Computed values

In the lab, GdFeO3 (Pnma) shows a = 5.608, b = 7.668, c = 5.349 Å (powder XRD, on the paper's own axes). According to optB86b-vdW, GdFeO3 in Pnma has a cell parameter a of 5.646 angstrom, a b-axis length of 7.627 angstrom and a length of lattice vector c of 5.312 angstrom. At the BLYP level, Sr₂SnS₃F₂ in Pnma shows a calculated smallest direct gap of 1.87 eV.